r2SCAN+U run on Cs4Mn2PdF12 in I41/amd finished: volume = 18.5 Å³ per atom [experiment: volume = 18.65 Å³/atom (diffraction)]
r²SCAN run on RhPt4Cu3 in I4/mmm finished: volume = 13.8 Å³ per atom
r2SCAN+rVV10 run on C7H7I2N in Pbcn finished: volume = 12.9 Å³ per atom
r²SCAN run on Cs2NaAlH6 in Fm-3m finished: volume = 15.9 Å³ per atom